First-principles data

ThNF (R-3m) was studied in DFT (r2SCAN), where its r²SCAN bandgap excluding SOC equals 2.58 eV. As measured, it has a band gap of 3.0 eV (approximate experimental value).
Within DFT (r2SCAN), Ca7Ag2Au2 (Imm2) is found to have a luminous transmittance of a 10 nm thick film of 50 %, a spectral extent of optical hyperbolicity of 0.00 eV and an average interband dielectric loss factor ε″ over the 800–2500 nm band of 34.